When a (100) slab of orthorhombic Pt2InAs in Pmn21 (7.4 Å thick film) is calculated with LDA, the surface energy is 1.3 J/m².
When a freestanding sheet of monoclinic yttrium chloride in C2/m (2L) is calculated with HSE06@PBE, the computed smallest direct gap is 6.434 eV.
We ran rSCAN on the (100) surface of BaCu2S2 in I4/mmm (3.9 Å film) and found that its electron affinity is 1.6 eV.
We ran LDA on a (100) slab of D022 titanium trialuminide (3.8 Å thick film) and found that its mean distance to the nearest neighbour is 2.660 Å, its distance between the film's outermost nuclei is 2.013 Å and its shortest distance between two atoms is 2.640 Å.
We ran AM05 on a (010) slab of orthorhombic Sc2In2AlN5 in Imm2 (6.8 Å thick film) and found that its ionization potential is 4.0 eV.
When a neutral Sn-site vacancy (site 2 of 3) in monoclinic CuSnO2 in Pm (24-site supercell) is calculated with LDA, the density of states within about 0.4 eV of the Fermi level is 0.314 states/eV per atom.
We ran PBE on a Ge substitutional on Si in tetragonal La2FeCoSi2 in P-4m2 (substituted fraction x = 1/8) and found that its lattice constant a is 4.046 Å, its lattice constant c is 7.377 Å, its mean distance from the doped site to its 4 nearest neighbours is 2.412 Å and its change in volume per atom is 0.413 %.
We ran rSCAN on a freestanding sheet of Ga3TeS2 and found that its ionization potential is 6.0 eV.
When trigonal AgCuZn3 in P3m1 is calculated with PET-OMAD-S (machine-learned potential), the shear modulus (Hill average) is 30.68 GPa, the Young's modulus (Hill average) is 83.08 GPa, the elastic constant C11 is 135.6 GPa, the elastic constant C12 is 80.70 GPa, the elastic constant C13 is 58.75 GPa and the elastic constant C33 is 188.6 GPa.
We ran PBE+D3(BJ) on a neutral As vacancy (site 5 of 8) in Al3Ga5As8 in P1 (32-atom cell) (remark: doubtful) and found that its net spin moment of the cell is 0.435 μB and its largest spin moment on one atom is 0.054 μB.
When a (0001)-oriented slab of tantalum digermanide (t ≈ 11 Å, outermost Ge atoms replaced with Al) is calculated with PBEsol, the work function is 4.2 eV.
We ran PET-OMat-S (machine-learned potential) on monoclinic Sc2InAlN4 in C2/m and found that its energy of formation is -1.1 eV per atom.
We ran EAM (force field) on orthorhombic TiCuAl2 in Imm2 (remark: doubtful: it relaxed to a cell whose proportions differ from the given one's by over 8%; without LO-TO splitting) and found that its top optical phonon is 323 cm⁻¹.
When bulk BAs (zincblende, F-43m) is measured, the band gap is 1.82 eV. When a sheet of BAs in P63/mmc (1 layer) is calculated with HSE03, the computed band gap is 1.1 eV.
We ran LDA on CuInSnO4 in Imma and found that its energy of formation is -1.4 eV per atom.
When a neutral O-site vacancy (next to 2 Ir and 1 W) in orthorhombic IrWO5 in Amm2 (28-site supercell) is calculated with PBEsol, the density of states within about 0.4 eV of the Fermi level is 0.314 states/eV per atom.
We ran r²SCAN+rVV10 on orthorhombic MgCd2ZnS2O2 in Amm2 and found that its transverse speed of sound in a polycrystal is 1.855 km/s and its elastic Debye temperature is 235.6 K.
When a Si substitutional on In (site 4 of 8) in trigonal In8Te3Se3S2 in P3m1 (doped with 12.5% silicon) is calculated with r2SCAN (remark: doubtful), the net spin moment of the cell is 0.203 μB and the largest spin moment on one atom is 0.051 μB.
We ran r2SCAN on a (100) slab of orthorhombic InAl2Sb3 in Imm2 (4.4 Å thick film) and found that its ionization potential is 5.3 eV.
We ran PBE on a (001) slab of orthorhombic manganese phosphide in Pnma (8.8 Å thick film) and found that its work function is 4.9 eV.
When a (11-20) slab of trigonal CrMnTe2 in P-3m1 (8.2 Å thick film) is calculated with LDA, the net moment is 1.9 μB per atom.
We ran PET-OMat-S (machine-learned potential) on the (010) surface of CrTaO4 in Cmmm (6.6 Å film) and found that its surface energy is 0.5 J/m².
When bulk PbS0.5Se0.5 (alloy, Fm-3m) is measured, the band gap is 0.33 eV (300 K). We ran HSE06@PBE on a (100) slab of tetragonal Pb2SSe in P4/nmm (8.6 Å thick film) and found that its computed band gap is 1.6 eV.
When a (111) slab of strontiofluorite (strontium fluoride) (10.2 Å thick film) is calculated with HSE06@PBE, the computed smallest direct gap is 8.383 eV.
When a Ge substitutional on Ga (site 1 of 4) in trigonal Ga4Te2SeS in P3m1 (substituted fraction x = 1/16) is calculated with PBE+D3(BJ), the substitution energy is 1.1 eV.
We ran PBEsol+D3 on a Hg substitutional on Na in nitratine (sodium nitrate) in R-3c (substituted fraction x = 1/8) and found that its net spin moment of the cell is 1 μB and its largest spin moment on one atom is 0.337 μB.
We ran LDA on MnFe3Ni12 in P4/mmm and found that its net spin moment of the cell is 18.6 μB and its largest spin moment on one atom is 3.070 μB.
When L12 LaPd3 is calculated with PBE, the energy of formation is -0.8 eV per atom.
When orthorhombic BeZnO2 in Pmn21 is calculated with PBEsol, the lattice constant a is 2.901 Å, the lattice constant b is 5.347 Å, the lattice constant c is 4.673 Å, the density is 4.875 g/cm³, the mean distance to the nearest neighbour is 1.719 Å and the mean distance from Zn to its 4 nearest neighbours is 1.958 Å.
When a neutral Hf-on-Sn antisite in orthorhombic SnHfO4 in Cmmm (24-site supercell) is calculated with HSE06@PBE, the computed widest gap near the Fermi level is 4.387 eV and the computed gap between filled and empty levels is 4.387 eV.
We ran LDA on a (100) slab of orthorhombic InGaSb2 in Pmn21 (8.8 Å thick film) and found that its mean distance to the nearest neighbour is 2.654 Å, its distance between the film's outermost nuclei is 7.396 Å and its shortest distance between two atoms is 2.586 Å.
When a (100) slab of monoclinic Hf3NbN4 in C2/m (15.5 Å thick film) is calculated with r2SCAN, the work function is 4.2 eV.